First-principles data

crystal & space group & system & method & result & observed \\
\hline
La$_2$Cu$_2$Mg & Immm, no. 71 & - & r²SCAN & theoretical density 5.939 g cm⁻³; mean nearest-neighbor separation 2.807 Å; lattice constant a 4.697 Å; b 6.143 Å; c-axis lattice parameter 8.319 Å; mean Mg-site bond distance (CN = 4) 2.970 Å & - \\
CuVF$_6$ & R-3, no. 148 & keeping the CrVF$_6$ lattice & r²SCAN & net magnetic moment μ 0.00 μB per atom & - \\
VTa$_8$ & I4/mmm, no. 139 & - & PBEsol & atomic volume 17.2 A^3/atom & - \\
LaRuCrSi$_2$ & I-4m2, no. 119 & - & r²SCAN & aggregate shear-wave velocity V$_S$ 3.308 km s⁻¹; Debye temperature Θ$_D$ from the average sound velocity 416.8 K & - \\
Ni6Al & R-3 & - & PET-OMat-S (machine-learned potential) & atomic volume 11.1 A^3/atom & - \\
Rb$_2$MnF$_4$ (rubidium tetrafluoromanganate(II)) & Fmmm, no. 69 & - & LDA & net magnetic moment μ 0.00 μB per atom & - \\
chalcopyrite magnesium germanium arsenide & - & - & PBEsol & photon energy at which the absorption coefficient reaches 10 μm⁻¹ 1.595 eV; reflectivity at 589 nm 41.81 %; optical constant n at 589 nm 3.843; 589 nm extinction coefficient 1.722; optical constant n at 193 nm 1.294; 193 nm extinction coefficient 2.428 & - \\
InS (indium monosulfide) & Pnnm, no. 58 & +3% strain applied along the [100] axis & GLLB-SC & theoretical band gap 3.08 eV & unstrained InS (Pnnm): band gap 1.9 eV (single crystal, 300 K, optical measurements) \\